Calculated properties

[PET-MAD-S 1.6 (machine-learned potential)] ordered ZrSi1.5Ge2.5 (R3m) (remark: without LO-TO splitting): highest zone-center phonon frequency = 392 cm-1
[DFT-PBEsol] BiS2Tl (R-3m), -1.2% uniaxial deformation along [11-20] (remark: without LO-TO splitting): highest zone-center phonon frequency = 239 cm-1
[MACE-MPA-0 (machine-learned potential)] AlGa2O6Sc (Cm) (remark: without LO-TO splitting): highest zone-center phonon frequency = 727 cm-1
[DFT (LDA)] GaLiO2 (P4/mmm), +1.6% uniaxial deformation along [001] (remark: without LO-TO splitting): highest zone-center phonon frequency = 641 cm-1
[DFT (LDA)] Al2AsGa2Sb3 (R3m) (remark: without LO-TO splitting): highest zone-center phonon frequency = 339 cm-1
[PET-OMAD-S (machine-learned potential)] In2O3 (R-3c), on the lattice of Ti2O3 (remark: without LO-TO splitting): highest zone-center phonon frequency = 842 cm-1; vs experiment: In2O3 (Ia-3): highest zone-centre phonon = 636 cm⁻¹ (at 10 K, by Raman spectroscopy, on a single crystal)
[DFT-PBEsol] AlAu (Fd-3m), with the lattice vectors of LiAl (remark: without LO-TO splitting): highest zone-center phonon frequency = 247 cm-1
[DFT-PBEsol] antifluorite Na2Se, under biaxial strain of -1% in the (110) plane (remark: without LO-TO splitting): highest zone-center phonon frequency = 185 cm-1